neodymium osmium boride NdOs2B2 in Fddd by PBEsol, Reuss's bound at 300 K -> Reuss lower bound on the bulk modulus at T = 300 K from GGA-PBEsol 202 GPa
Na3W4O12 in Im-3 by PBEsol, Reuss's bound at 300 K -> Reuss lower bound on the bulk modulus at T = 300 K from GGA-PBEsol 150.8 GPa
strontium gold arsenide Sr2AuAs in Fm-3m by PBEsol, Reuss's bound at 300 K -> Reuss lower bound on the bulk modulus at T = 300 K from GGA-PBEsol 45.3 GPa
praseodymium cobalt oxide PrCoO3 in R-3c by PBEsol, Reuss's bound at 300 K -> Reuss lower bound on the bulk modulus at T = 300 K from GGA-PBEsol 197.7 GPa; vs experiment: PrCoO3 (Pnma): bulk modulus = 168 GPa (295 K, lattice parameters under high pressure)
Er2Si2O7 in C2/m by PBEsol, Reuss's bound at 300 K -> Reuss lower bound on the bulk modulus at T = 300 K from GGA-PBEsol 147 GPa
ThPrB4C4 in P4/m by PBEsol, Reuss's bound at 300 K -> Reuss lower bound on the bulk modulus at T = 300 K from GGA-PBEsol 173 GPa
beta′-ZnAg in Pm-3m by PBEsol, Reuss's bound at 300 K -> Reuss lower bound on the bulk modulus at T = 300 K from GGA-PBEsol 104 GPa
TaO in Pm-3m by PBEsol, Reuss's bound at 300 K -> Reuss lower bound on the bulk modulus at T = 300 K from GGA-PBEsol 275 GPa
barium tantalum niobium oxide BaTaNbO6 in P3 by PBEsol, Reuss's bound at 300 K -> Reuss lower bound on the bulk modulus at T = 300 K from GGA-PBEsol 79.2 GPa
intermetallic TbCd in Pm-3m by PBEsol, Reuss's bound at 300 K -> Reuss lower bound on the bulk modulus at T = 300 K from GGA-PBEsol 60.5 GPa
TiTcRuSb in P4/nmm by PBEsol, Reuss's bound at 300 K -> Reuss lower bound on the bulk modulus at T = 300 K from GGA-PBEsol 225.2 GPa
Li2PrBr3 in R3m by PBEsol, Reuss's bound at 300 K -> Reuss lower bound on the bulk modulus at T = 300 K from GGA-PBEsol 33 GPa
lithium lutetium cobalt boride LiLuCo2B8 in Amm2 by PBEsol, Reuss's bound at 300 K -> Reuss lower bound on the bulk modulus at T = 300 K from GGA-PBEsol 201 GPa
YRu2Si2 in I4/mmm by PBEsol, Reuss's bound at 300 K -> Reuss lower bound on the bulk modulus at T = 300 K from GGA-PBEsol 157.5 GPa
B2 MgTl in Pm-3m by PBEsol, Reuss's bound at 300 K -> Reuss lower bound on the bulk modulus at T = 300 K from GGA-PBEsol 35 GPa
SrB2C6 in Fmm2 by PBEsol, Reuss's bound at 300 K -> Reuss lower bound on the bulk modulus at T = 300 K from GGA-PBEsol 92.7 GPa
holmium iridium germanide HoIrGe2 in Immm by PBEsol, Reuss's bound at 300 K -> Reuss lower bound on the bulk modulus at T = 300 K from GGA-PBEsol 132.1 GPa
intermetallic ZnAl7 in Fm-3m by PBEsol, Reuss's bound at 300 K -> Reuss lower bound on the bulk modulus at T = 300 K from GGA-PBEsol 74 GPa
Cu6P2S in P-3m1 by PBEsol, Reuss's bound at 300 K -> Reuss lower bound on the bulk modulus at T = 300 K from GGA-PBEsol 116.1 GPa
intermetallic NaTmPb2 in P4/mmm by PBEsol, Reuss's bound at 300 K -> Reuss lower bound on the bulk modulus at T = 300 K from GGA-PBEsol 32 GPa
magnesium iridium germanide Mg2Ir3Ge in P63/mmc by PBEsol, Reuss's bound at 300 K -> Reuss lower bound on the bulk modulus at T = 300 K from GGA-PBEsol 177 GPa
intermetallic NaMg4Tl4Pb in P4/m by PBEsol, Reuss's bound at 300 K -> Reuss lower bound on the bulk modulus at T = 300 K from GGA-PBEsol 31 GPa
B1 ScP by PBEsol, Reuss's bound at 300 K -> Reuss lower bound on the bulk modulus at T = 300 K from GGA-PBEsol 100 GPa
CsCl-type ZnTb by PBEsol, Reuss's bound at 300 K -> Reuss lower bound on the bulk modulus at T = 300 K from GGA-PBEsol 63 GPa
calcium platinum arsenide CaPtAs in P63/mmc by PBEsol, Reuss's bound at 300 K -> Reuss lower bound on the bulk modulus at T = 300 K from GGA-PBEsol 70 GPa
intermetallic Zr5HgBi3 in P63/mcm by PBEsol, Reuss's bound at 300 K -> Reuss lower bound on the bulk modulus at T = 300 K from GGA-PBEsol 107.1 GPa
Na12BeTe3F8 in I-43m by PBEsol, Reuss's bound at 300 K -> Reuss lower bound on the bulk modulus at T = 300 K from GGA-PBEsol 29.9 GPa
Pa2Os3Al9 in Cmcm by PBEsol, Reuss's bound at 300 K -> Reuss lower bound on the bulk modulus at T = 300 K from GGA-PBEsol 149.6 GPa
LaB2C4 in C2/c by PBEsol, Reuss's bound at 300 K -> Reuss lower bound on the bulk modulus at T = 300 K from GGA-PBEsol 140.9 GPa
lanthanum chromium boride LaCr2B6 in Immm by PBEsol, Reuss's bound at 300 K -> Reuss lower bound on the bulk modulus at T = 300 K from GGA-PBEsol 228 GPa
titanium aluminum boride Ti2AlB2 in P-6m2 by PBEsol, Reuss's bound at 300 K -> Reuss lower bound on the bulk modulus at T = 300 K from GGA-PBEsol 157 GPa
Zr3IrTe3 in P63/m by PBEsol, Reuss's bound at 300 K -> Reuss lower bound on the bulk modulus at T = 300 K from GGA-PBEsol 39.6 GPa